{"formula": "Po (polonium)", "sg": "Pm-3m, cubic", "case": "(3 1 1) surface, t_film = 11.9 Å", "xc": "r²SCAN", "mean distance to the nearest neighbour [Å]": 3.148, "distance between the film's outermost nuclei [Å]": 10.25, "shortest distance between two atoms [Å]": 3.067}
{"formula": "kesterite CZSiS", "xc": "DD-RSH-CAM", "calculated band gap [eV]": 3.66, "experimental value": "Cu2ZnSiS4 (α, orthorhombic): band gap = 3.04 eV"}
{"formula": "In4TaNb3O16", "sg": "C2", "xc": "HSE06", "remark": "doubtful: it includes the strain energy of another functional's geometry", "energy of mixing from InTaO4 and InNbO4 in the C2 structure [meV/atom]": -0.141}
{"formula": "Ni4O5Zn", "case": "(001) slab, approximately 7 Å thick, {110} in cubic notation", "xc": "HSE06", "remark": "not the ground state; doubtful", "ionization energy [eV]": 4.08}
{"formula": "AgCa6Cu14MgZn2", "sg": "R3m, rhombohedral", "xc": "PET-OMAD-S (machine-learned potential)", "bulk modulus [GPa]": 74}
{"formula": "B6Ni3Y2", "sg": "Cmmm, orthorhombic", "xc": "r²SCAN", "density of states within about 0.4 eV of the Fermi level [states/eV per atom]": 0.362}
{"formula": "ZrNbVGe6", "sg": "P2", "xc": "PET-OMat-S (machine-learned potential)", "volume [Å³/atom]": 16.6}
{"formula": "ceria (cerium(IV) oxide)", "xc": "r²SCAN", "volume [Å³/atom]": 13.4, "experimental value": "volume = 13.19 Å³/atom (295 K, diffraction)"}
{"formula": "AgPdSnZr", "sg": "F-43m, cubic", "xc": "r²SCAN", "density of states within about 0.4 eV of the Fermi level [states/eV per atom]": 0.367}
{"formula": "BaGa4Zn3", "sg": "P4/mmm, tetragonal", "case": "cadmium-on-gallium substitution (Cd_{Ga}), 1 out of 16", "xc": "LDA", "remark": "doubtful: it includes the strain energy of another functional's geometry", "substitution energy [eV]": 0.41}
{"formula": "CoNi2Au3Sn6", "sg": "C2/m", "case": "(100) surface, 6.3 Å film", "xc": "r²SCAN", "calculated band gap [eV]": 0.00}
{"formula": "Y5Zn", "sg": "P4/mmm", "xc": "optPBE-vdW", "density of states within about 0.2 eV of the Fermi level [states/eV per atom]": 1.296}
{"formula": "ordered Ba2.5Sr0.5Mg2", "sg": "P4/mmm, tetragonal", "case": "calcium-on-barium substitution (Ca_{Ba}) (4-fold site), 1 out of 20", "xc": "vdW-DF2", "density of states within about 0.4 eV of the Fermi level [states/eV per atom]": 1.108}
{"formula": "zinc-blende HgSe", "sg": "F-43m", "case": "Mg substituting for Hg, 1 in 16", "xc": "HISS+SOC", "calculated gap between filled and empty levels [eV]": 0.193}
{"formula": "FLaO3Se(1 0 0) slab", "sg": "P-1, triclinic", "case": "t_film = 9.2 Å", "xc": "r²SCAN", "electron affinity [eV]": 2.45}
{"formula": "HfMo2Ti2S5Se5", "sg": "Cm", "xc": "rVV10", "net magnetic moment [μB/atom]": 0.03}